First-principles data

When LiCuIn2Se4 (I-4, #82) is calculated with PBE0+D4, the calculated band gap is 2.01 eV. As measured, LiCuIn2Se4 (alloy, I-42d) has a band gap of 1.5 eV. We ran DFT (PBEsol) on zinc metatitanate (ZnTiO3) (Pm-3m, #221) and found that its calculated band gap is 0.00 eV. Experiment gives ZnTiO3 (R-3) a band gap of 3.1 eV. We ran r2SCAN meta-GGA on SiGe5N8 (Pm) (-1.5% biaxial strain in the (001) plane) and found that its lattice constant a is 7.843 Å, its lattice constant b is 3.008 Å, its lattice constant c is 8.019 Å, its density is 5.060 g/cm³, its mean distance to the nearest neighbour is 1.794 Å and its shortest distance from Si to its first shell of neighbours is 1.733 Å. When tetragonal barium titanate ((100)-plane biaxial strain: +2.4%, cell clamped out of plane) is calculated with rigid-ion Morse (force field) (remark: doubtful), the lowest optical phonon at the zone centre (negative if imaginary) is 177.1 cm⁻¹. When cubic aluminum arsenide (uniaxial ε_[001] = +2.4%, ε_⊥ = 0) is calculated with DFT (PBE), the static permittivity is 11.9. In the lab, unstrained AlAs (zincblende, F-43m) shows a static permittivity of 10.1 (300 K). When AlBiFe2O6 (R3) (on the lattice of ScBiFe2O6) is calculated with RPBE, the net moment is 0.00 μB/atom. We ran PET-OMat-S (machine-learned potential) on NaFeMnO4 (Imma, #74) (uniaxial strain ε = +0.75% along [001]) and found that its energy relative to the unstrained cell is 0.157 meV/atom and its uniaxial stress, positive in tension is 0.610 GPa. When MnFePtCo (Pmmm, #47) is calculated with DFT (PBE), the density of states within about 0.4 eV of the Fermi level is 1.191 states/eV per atom and the largest spin moment on one atom is 3.010 μB. We ran PET-OMAD-S (machine-learned potential) on In6P2AsSb3 (Pmm2, #25) (remark: without LO-TO splitting) and found that its top optical phonon is 290 cm-1. We ran DFT (PBEsol) on ordered Mg0.5Zn0.5S0.5Se0.5 (P3m1, #156) (uniaxial ε_[0001] = +1.6%, ε_⊥ = 0) and found that its calculated band gap is 1.74 eV. We ran PBE+U on SrCr4O9 (Pmmn) and found that its lattice constant a is 3.862 Å, its lattice constant b is 14.20 Å and its lattice constant c is 6.019 Å. We ran rSCAN on VSe (Cmcm) and found that its largest spin moment on one atom is 2.384 μB. When AgS (C2/c, #15) is calculated with LAK, the density of states within about 0.2 eV of the Fermi level is 0.357 states/eV per atom and the mean Fermi velocity is 5.876 10⁵ m/s. When Si4GeC3 (P-43m) (-2% uniaxial strain along [111]) is calculated with MACE-MPA-0 (machine-learned potential), the energy relative to the unstrained cell is 4.087 meV/atom and the uniaxial stress, positive in tension is -5.070 GPa. When CoVO4 (Cmmm, #65) is calculated with DFT (PBEsol), the density is 5.358 g/cm³, the mean distance to the nearest neighbour is 1.860 Å, the lattice constant a is 6.161 Å, the lattice constant b is 6.237 Å, the lattice constant c is 2.805 Å and the mean distance from the Co site to its 6 nearest neighbours is 1.855 Å. When ordered CrSe0.5Te0.5 (P4mm, #99) (uniaxial strain ε = +0.8% along [100]) is calculated with DFT (PBEsol), the density of states within about 0.2 eV of the Fermi level is 0.751 states/eV per atom, the mean Fermi velocity is 2.303 10⁵ m/s, the spin polarisation near the Fermi level is 62.60 % and the largest spin moment on one atom is 0.391 μB. When TiVO4 (P21/c, #14) (uniaxial strain ε = -0.8% along [100]) is calculated with DFT-LDA, the density of states within about 0.4 eV of the Fermi level is 0.443 states/eV per atom, the spin polarisation near the Fermi level is 77.56 % and the largest spin moment on one atom is 0.877 μB. We ran DFT (PBE) on V4InC3 (P63/mmc, #194) (+4.5% biaxial strain parallel to (0001)) and found that its volume is 11.8 Å³/atom. We ran DFT (PBEsol) on magnesium germanium nitride (MgGeN2) (R3m, #160) and found that its elastic constant C33 is 304.6 GPa and its elastic constant C44 is 52.59 GPa. We ran r2SCAN meta-GGA on Na4Cr3Fe3O12 (F222, #22) and found that its net moment is 1.00 μB/atom. We ran PET-OMat-S (machine-learned potential) on TiTaCo2Al8 (Imm2) and found that its bulk modulus is 124 GPa. We ran DFT (PBEsol) on HfW2TiO8 (P2/m) (+1.2% biaxial strain in the (001) plane) and found that its calculated band gap is 0.00 eV. We ran PET-MAD-S 1.6 (machine-learned potential) on HfSiGe2 (P3m1, #156) and found that its volume is 24.6 Å³/atom. When ZrSi3O8 (C2, #5) (shear strain of +1.5% between the [010] and [100] directions) is calculated with rigid-ion Morse (force field), the shear stress is -0.148 GPa. When Pb2ZrSnO6 (Cm, #8) is calculated with DFT (PBEsol), the volume is 14.1 Å³/atom. When In2AlP3 (P3m1, #156) is calculated with DFT (PBE), the mean electron mass is 0.09 m_e. When Zn6STe5 (Cm, #8) (+2% biaxial strain parallel to (010)) is calculated with PET-MAD-S 1.6+D3(BJ) (machine-learned potential), the energy relative to the unstrained cell is 6.881 meV/atom and the mean in-plane stress, positive in tension is 2.014 GPa. We ran DFT (PBEsol) on ordered Ta0.5Nb0.5N (P3m1, #156) and found that its volume is 12.8 Å³/atom. We ran LAK on Lu6AuHg (Pm-3, #200) and found that its density of states within about 0.2 eV of the Fermi level is 0.893 states/eV per atom. We ran DFT-LDA on Y3TlP4 (Pm-3m) and found that its density of states within about 0.2 eV of the Fermi level is 0.268 states/eV per atom. When orthorhombic Ba2SiO4 (Pnma) (+1.5% biaxial strain in the (010) plane) is calculated with DFT (PBEsol) (remark: doubtful), the hole mass (harmonic mean over directions) is 2.867 m_e. When InVP2Cl2 (Pm) is calculated with r2SCAN+rVV10, the largest spin moment on one atom is 1.915 μB.